Computed values

Zn2GeO4 in I-42d; HSE06@PBE; calculated electronic band gap 3.8 eV; vs lab value: Zn2GeO4 (willemite, R-3): band gap 4.6 eV
W$_2$MoReSe$_8$ in Pmm2; r2SCAN+rVV10; lattice parameter a 3.290 Å; b-axis lattice constant 13.15 Å; lattice parameter c 5.739 Å; mass density 8.571 g/cm^3; mean nearest-neighbour distance 2.520 Å
CuBiO$_2$ in P4mm, pressure: 4 GPa; DFT-PBEsol; volumetric strain -5.300 %
CdMnO$_2$ in R$\bar{3}$m; MACE-MPA-0 (machine-learned potential) (remark: not the ground state); softest optical mode frequency at q = 0 (negative if unstable) 123.4 cm^-1
fluorite-type PtSn$_2$; revPBE; softest optical mode frequency at q = 0 (negative if unstable) 125.4 cm^-1
In$_2$SeS, ultrathin sheet, -1.2% in-plane biaxial strain; HSE06@PBE; calculated electronic band gap 2.6 eV
rhombohedral InGaAl2O6 in No. 146; SevenNet-0 (machine-learned potential); volume 10 Å³ per atom
Ba$_6$GaN$_5$ in P6$_3$/mcm; MACE-MPA-0 (machine-learned potential); enthalpy of formation -0.4 eV atom⁻¹
LaVZn2 in P4/mmm; WC (remark: not the ground state); mean Fermi velocity ⟨v$_F$⟩ 2.420 10⁵ m/s; spin polarization around the Fermi energy 3.34 %; largest on-site spin moment 1.596 μB
NaLiS2 in P3m1, +0.75% biaxial strain in the (0001) plane; WC; m$_h$* (harmonic average over directions) 1.445 m₀
zinc-blende HgTe, +0.8% uniaxial deformation along [110]; Stillinger-Weber (force field); volume 34 Å³ per atom; vs lab value: unstrained HgTe (F-43m): volume 34.01 Å³/atom (diffraction)
BaTiIr$_6$Si$_4$ in P6/mmm; MACE-MPA-0 (machine-learned potential); volume 17 Å³ per atom
InSb in Pmmn, +1% (100) biaxial strain, out-of-plane dimension fixed; MACE-MPA-0 (machine-learned potential); strain energy 1.518 meV atom⁻¹; average in-plane stress (tensile positive) 0.840 GPa
Sn$_3$N$_4$ in I$\bar{4}$3d; MACE-MPA-0 (machine-learned potential); G$_{Hill}$ 39.65 GPa; isotropic Young's modulus in the Voigt–Reuss–Hill (VRH) scheme 106.3 GPa; elastic stiffness constant C$_{11}$ 136.1 GPa; elastic stiffness constant C$_{12}$ 98.93 GPa; elastic stiffness constant C$_{44}$ 65.48 GPa; vs lab value: Sn3N4 (γ, spinel, Fd-3m): shear modulus 64 GPa (nanoindentation)
Sn$_3$Ge$_3$Si$_2$ in Pmm2, -1% uniaxial deformation along [010]; DFT-PBEsol; strain energy 0.876 meV atom⁻¹; stress along the uniaxial loading direction (positive for tension) -1.012 GPa
Ba$_2$FeNbO$_6$ in Fm$\bar{3}$m; DFT (r2SCAN); net magnetization 0.0 μB/atom
Ga$_3$PSb$_2$ in P3m1; AM05; density of states N(E) averaged over approximately E$_F$ ± 0.2 eV 0.040 states/eV per atom
Li4BiCo3O8 in C2/m; PBE+U; enthalpy of formation -1.7 eV atom⁻¹
γ-TiH in P4$_2$/mmc; WC; density of states N(E) averaged over approximately E$_F$ ± 0.2 eV 0.571 states/eV per atom; mean Fermi velocity ⟨v$_F$⟩ 2.477 10⁵ m/s
A-type Y$_2$O$_3$; HSE03; calculated electronic band gap 5.5 eV; vs lab value: Y2O3 (Ia-3): band gap 5.6 eV (approximate value)
Ga$_2$SeS in Pmn2$_1$; DFT (LDA) (remark: doubtful: it includes the strain energy of another functional's geometry); enthalpy of formation -0.6 eV atom⁻¹
Ba2HgZnO4 in P4/mmm, +2% biaxial strain in the (001) plane; DFT-PBE; volume 20 Å³ per atom
CdCl$_2$ in Pnnm; HSE06@PBE; calculated direct band gap 4.159 eV; vs lab value: CdCl2 (R-3m): band gap 6.4 eV (single crystal, near-normal-incidence reflectance)
GeZrO4 in Cmmm; DFT (LDA); m$_h$* (harmonic average over directions) 1.655 m₀; G$_{Hill}$ 114.5 GPa; isotropic Young's modulus in the Voigt–Reuss–Hill (VRH) scheme 296.1 GPa; ν$_H$ 0.293; polycrystalline longitudinal sound velocity 8.196 km s⁻¹
Ca$_2$BiNbO$_6$ in Amm2; DFT (r2SCAN); calculated electronic band gap 3.5 eV
Cu$_6$S$_5$Te in P3m1; PET-OMat-S (machine-learned potential); enthalpy of formation -0.2 eV atom⁻¹
InGaS$_2$, ultrathin sheet, +2% in-plane biaxial strain; DFT (LDA); softest optical mode frequency at q = 0 (negative if unstable) 54.03 cm^-1
PtPd$_5$Si$_3$ in Amm2, +2.25% uniaxial deformation along [001]; DFT-PBE; lattice parameter a 3.546 Å; b-axis lattice constant 11.10 Å; lattice parameter c 6.674 Å; mass density 10.26 g/cm^3; mean nearest-neighbour distance 2.476 Å; d$_{min}$(Pt–first shell) 2.409 Å
Hf4VN5 in R-3m; PET-OMat-S (machine-learned potential); softest optical mode frequency at q = 0 (negative if unstable) 79.14 cm^-1
NdVO$_3$ in Pm$\bar{3}$m; DFT-PBEsol; volume 11 Å³ per atom; vs lab value: volume 11.77 Å³/atom (diffraction)
ScInN2 in I41/amd; DFT-PBEsol; volume 12 Å³ per atom
Ge$_3$Si$_5$ in Cm, +3% uniaxial deformation along [100]; DFT (LDA); volume 21 Å³ per atom